Compound	Symmetry	System	Method	Computed band gap [eV]	measured
TaBiCa2O6	#87	at 2.5 GPa	DFT (PBEsol)	2.41	-
GeSi2O6	#5	-	r2SCAN0	7.68	-
CuLuSrS3	#63	-	HSEsol	2.25	-
AlBN2	P-4m2	+2% biaxial strain in the (100) plane	HSE06@PBE	4.32	-
TiSiN2O	#9	+2.4% isotropic strain within the (001) plane	DFT-LDA	2.35	-
cubic ZrBaO3	-	+1.5% [001]/[110] shear strain	optB88-vdW	3.03	unstrained ZrBaO3 (perovskite, Pm-3m): band gap 5.0 eV (powder, optical spectroscopy)
GaAl2PAs2	P3m1	at 4.5 GPa	revPBE	1.26	-
CuCd2GaSe4	Cm	-	DFT (PBE)	0.00	-